Computed values

Compound  Symmetry  System  experiment  Theory  Result
MnS2  P-3m1  -  MnS2 (Pa-3): volume 18.76 Å³/atom (diffraction)  rev-vdW-DF2  volume 17.0 Å³ per atom
AlGaTeSSe  Cc  superlattice period 1 + 1  -  r2SCAN  hole mass (harmonic mean over directions) 0.591 m_e
ordered W0.5Mo0.5PBr  P3m1  -  -  HSE06+D3(BJ)  calculated band gap 0.51 eV
V5Cu  P4/mmm  -  -  PET-OMAD-S (machine-learned potential)  volume 12.8 Å³ per atom